DFT results

| Formula | Space group | Case | Method | Remark | Result | lab value |
|---|---|---|---|---|---|---|
| Ta4CuGa | I422 | Ni substituting for Cu, 1 in 4 | LDA | - | density of states within about 0.4 eV of the Fermi level 0.780 states/eV per atom | - |
| SrCaMg4O6 | C2 | - | HSE | - | calculated band gap 5.45 eV | - |
| ordered GaP0.25Sb0.75 | R3m | Sn substituting for Ga (site 1 of 4), 1 in 16 | r²SCAN | - | substitution energy 1.18 eV | - |
| HfZrN | P3m1 | (11-20) face, 11.3 Å film | r²SCAN | - | work function 3.07 eV | - |
| SrP2 | P21/c | (001) face, 8.9 Å film | r²SCAN | doubtful: the cells may differ in a second way, such as a distortion that only some of them made, so their differences needn't come from the stated change | electron affinity 2.95 eV | - |
| VGeO4 | I41md | - | HSE | - | onset of strong absorption (10 per μm) 4.424 eV; reflectance at 589 nm 15.78 %; refractive index at 589 nm 2.318; extinction coefficient at 589 nm 0.000; refractive index at 193 nm 1.933; extinction coefficient at 193 nm 1.128 | - |
| Ca2YCu2 | P4/mbm | Co substituting for Cu, 1 in 12 | HSE | - | density of states within about 0.4 eV of the Fermi level 0.579 states/eV per atom | - |
| Zr2CSi | Pmn21 | - | r²SCAN | doubtful: it includes the strain energy of another functional's geometry | formation energy -0.53 eV per atom | - |
| Lu2O2S | P-3m1 | F substituting for O, 1 in 12 | HSE | - | calculated gap between filled and empty levels 0.000 eV | - |
| beta-Li3PO4 | - | Br substituting for O (site 3 of 3), 1 in 16 | MACE-MPA-0 (machine-learned potential) | - | substitution energy 4.35 eV | - |
| YAu8Al4 | P-1 | neutral Au-on-Al antisite defect, 26-atom cell | GGA-PBEsol | - | density of states within about 0.4 eV of the Fermi level 0.350 states/eV per atom | - |
| TiTa2VSi8 | C2 | neutral vacancy on the Si sublattice (next to 2 Si, 4 Ta and 2 Ti), 36-atom cell, from the pure elements | r²SCAN | - | formation energy -0.48 eV | - |
| tetragonal Cu2CdGeSe4 | - | Pb substituting for Ge, 1 in 8 | GGA-PBEsol | - | calculated gap between filled and empty levels 0.000 eV | - |
| Ga2Al5Sb7 | R3m | Pb substituting for Al (site 3 of 5), 20% Pb | LDA | - | calculated gap between filled and empty levels 0.000 eV | - |
| Heusler DyPd2In | - | - | GGA-PBEsol | - | volume 18.7 Å³ per atom | volume 18.97 Å³/atom (diffraction) |
| SrFe2In3 | Cmcm | Ru substituting for Fe, 1 in 8 | PBEsol+DMFT | not the ground state | largest lasting moment of a d shell in the paramagnet 2.414 μB; largest instantaneous moment of a d shell 2.643 μB | - |
| Y2SiS | I41/amd | (100) surface, 11.2 Å film | r²SCAN+SOC | - | surface energy 0.80 J/m² | - |
| BiSb3Si6S18 | P3 | - | LDA | doubtful: it includes the strain energy of another functional's geometry | energy of mixing from Bi2Si3S9 and Sb2Si3S9 in the P63/m structure 0.452 meV/atom | - |
| SrPtH4 | Immm | (001) face, 14.0 Å film | vdW-DF3-opt1 | - | electron affinity 4.36 eV | - |
| TiTaCo2AlNi3 | Pmm2 | - | r²SCAN | - | density of states within about 0.4 eV of the Fermi level 0.584 states/eV per atom | - |
| Zr2Pt2SnSi | R3m | - | MACE-MPA-0 (machine-learned potential) | - | shear modulus (Hill average) 56.04 GPa; Young's modulus (Hill average) 150.0 GPa; elastic constant C11 231.2 GPa; elastic constant C12 119.6 GPa; elastic constant C13 112.3 GPa; elastic constant C33 244.9 GPa | - |
| SrGe2 | R-3m | - | HSE | - | calculated band gap 0.00 eV | - |
| Sc4InSnC2 | P-6m2 | - | r²SCAN | - | lattice constant a 3.361 Å; lattice constant c 15.02 Å | - |
| ordered GaSe0.625S0.375 | P3m1 | Sn substituting for Ga (site 2 of 8), 1 in 24 | r²SCAN+rVV10 | doubtful | net spin moment of the cell 0.250 μB; largest spin moment on one atom 0.043 μB | - |
| Mg4PdAl | I422 | (100) face, 6.7 Å film | r²SCAN | - | surface energy 0.98 J/m² | - |
| YSc4In3N8 | P2/m | C substituting for N (next to 4 In and 2 Sc), 1 in 16 | HSE | doubtful: the moment doesn't fit the electron count, so bands are partly filled on this k-mesh | calculated widest gap near the Fermi level 1.059 eV; calculated gap between filled and empty levels 0.000 eV; net spin moment of the cell 0.751 μB; largest spin moment on one atom 0.331 μB | - |
| Ta2IrAl3 | P63/mmc | neutral vacancy on the Ir sublattice, 36-atom cell, from the pure elements | GGA-PBEsol | - | formation energy 3.29 eV | - |
| Ta5Nb2N7 | P-6m2 | - | r²SCAN | - | calculated gap between filled and empty levels 0.000 eV | - |
| perovskite YGaO3 | Pnma | (001) face, 10.5 Å film | r²SCAN+D3(BJ) | - | surface energy 1.82 J/m² | - |
| ScCu2Si | Cmcm | Sb substituting for Si, 1 in 8 | GGA-PBEsol | - | substitution energy 0.54 eV | - |
| BIn3Sb2As2 | Cmm2 | - | r²SCAN | - | density of states within about 0.4 eV of the Fermi level 0.115 states/eV per atom | - |
| RbLiSe | P4/nmm | neutral Li-on-Se antisite defect, 24-atom cell, from the pure elements | GGA-PBEsol | - | formation energy 5.43 eV | - |